DFT results

Within PBE, Mn2CoAuSb2 (No. 160) is found to have a volume per atom of 19.1 Å³/atom.
ScBN2 (R3m) was studied in PBE, where its volume per atom equals 10.1 Å³/atom.
Within PET-MAD-S 1.6+D3(BJ) (machine-learned potential), rhombohedral GaLaO3 (No. 167) (ε_biax = +1.2% in the (0001) plane) is found to have a volume per atom of 11.8 Å³/atom. Experiment gives unstrained GaLaO3 (R-3c) a volume of 11.91 Å³/atom (diffraction).
BiSbSe3 (No. 8) was studied in PBE+D3(BJ), where its formation energy from the elements equals -0.28 eV per atom.
NbZr2W3N6 (P3m1) was studied in PBE, where its volume per atom equals 10.9 Å³/atom.
Within PBE, Pb3Ti2SnO9 (No. 6) (+1.6% strain applied along the [010] axis) (remark: doubtful) is found to have a hole conductivity effective mass (directional harmonic mean) of 0.687 m0.
Within r2SCAN, InGaN2 (P3m1) (remark: doubtful: it includes the strain energy of another functional's geometry) is found to have a formation energy from the elements of -0.28 eV per atom.
Ag4PdCoSn2 (Pm) was studied in PBEsol, where its volume per atom equals 16.6 Å³/atom.